| formula | symmetry | case | theory | result | lab value |
|---|---|---|---|---|---|
| CH$_{6}$N$_{4}$O$_{4}$ | No. 14 | under 2 GPa | HSE06+D3 | V/N 8.1 A^3/atom | CH6N4O4 (P21/c) at ambient pressure: volume = 9.09 Å³/atom (296 K, diffraction) |
| Fe7Sn | I4/mmm | - | AM05 | density of states N(E) averaged over approximately E$_{F}$ ± 0.2 eV 0.913 states/eV per atom; spin polarization near the Fermi level -3.25 %; largest local magnetic moment (spin contribution) 2.444 μB | - |
| fcc Fe | No. 225 | - | DFT-LDA | net magnetic moment μ 2.32 μB/atom | Fe (fcc, Fm-3m): saturation moment per atom = 2.5 μB (film, metastable fcc, epitaxial, high-spin, lattice constant 3.65 A) |
| Hf3AuN | Pm-3m | ε_biax = -1% in the (110) plane | HSE06 hybrid DFT | computed band gap 0.00 eV | - |